Simulation summary

## AlMoW [Cmcm, #63]
r2SCAN results
volume: 15.4 A^3/atom

## AgBaInSn2 [Imm2, #44]
GAM results
volume: 31.4 A^3/atom

## AsSeI [P3m1]
PET-OMat-S+D3(BJ) (machine-learned potential) results
volume: 28.1 A^3/atom
observed: AsSeI (P21/c): volume 30.09 Å³/atom (diffraction)

## Pt2RhSc [P4/mmm, #123], uniaxial [100] strain of -2%
revTPSS results
volume: 15.1 A^3/atom

## NbSi8VW2 [P4/mmm, #123]
r2SCAN results
volume: 13.5 A^3/atom

## CdMg2STe4Zn2 [Cm, #8]
PBEsol results
volume: 29.1 A^3/atom

## CoGe2IrLa [I-4m2, #119]
BLYP results
volume: 19.4 A^3/atom

## CaHfP [P4/nmm, #129]
PBEsol results
volume: 21.0 A^3/atom

## stannite CdCu2SiTe4 [I-42m, #121]
r²SCAN+D3(BJ)-ATM results
volume: 27.6 A^3/atom

## GaAlB2N4 [Pm]
LAK results
volume: 8.4 A^3/atom

## Al2CuIr [Cmme, #67]
HSE06 results
volume: 13.3 A^3/atom

## In5P3Sb2 [R3m]
MS0 results
volume: 29.3 A^3/atom

## BaMgAu2 [R-3m]
r²SCAN+SOC results
volume: 26.8 A^3/atom

## GaHf2N [Cm, #8]
r2SCAN results
volume: 15.4 A^3/atom

## Hg3SSe3Te2Zn3 [Cm, #8]
PET-OMat-S (machine-learned potential) results
volume: 28.4 A^3/atom

## CdMg2Se3 [Cc, #9]
PBEsol results
volume: 26.8 A^3/atom

## B2 AuMg, biaxial ε_∥ = +2.25%, (001) plane
WC results
volume: 17.9 A^3/atom
observed: unstrained AuMg (Pm-3m): volume 17.31 Å³/atom (diffraction)

## PtTa2 [I4/mmm, #139]
r2SCAN results
volume: 16.9 A^3/atom

## As5BGa4 [R3m, #160], uniaxial [11-20] strain of +1%
r2SCAN results
volume: 21.1 A^3/atom

## Al2GaInN3Sb [Pm, #6]
LDA results
volume: 16.4 A^3/atom

## AuHfPd4 [F-43m, #216]
HSE06 results
volume: 16.4 A^3/atom

## InGaAl4P6 [P3m1], -2% biaxial strain in the (0001) plane
r2SCAN results
volume: 20.7 A^3/atom

## ZrTi2CuCd2 [I4/mmm]
PBEsol results
volume: 17.5 A^3/atom

## indium bismuthide (InBi) [P4/nmm, #129], biaxial ε_∥ = +0.8%, (001) plane
HSE06 results
volume: 30.7 A^3/atom
observed: unstrained InBi (P4/nmm): volume 29.88 Å³/atom (diffraction)

## Mg4SeTe3 [Amm2, #38]
r2SCAN results
volume: 33.1 A^3/atom

## Cu2MgSe3SiTe [Cm, #8]
N12 results
volume: 22.9 A^3/atom

## trinickel silicide (Ni3Si) [Pm-3m, #221], uniaxial [110] strain of +2%
PBEsol results
volume: 10.5 A^3/atom

## BaZn2MgSi2O8 [P-3]
HSE06 results
volume: 11.7 A^3/atom

## MgO3Pt [R3c, #161]
r2SCAN results
volume: 10.5 A^3/atom

## GaInSe2 [P3m1, #156], at 2 GPa
PBEsol+D3(BJ) results
volume: 23.9 A^3/atom

## Ba6Ge3PbSn2 [C2, #5]
r2SCAN results
volume: 37.0 A^3/atom

## SrSnTeO6 [P312]
PET-OMAD-S (machine-learned potential) results
volume: 14.9 A^3/atom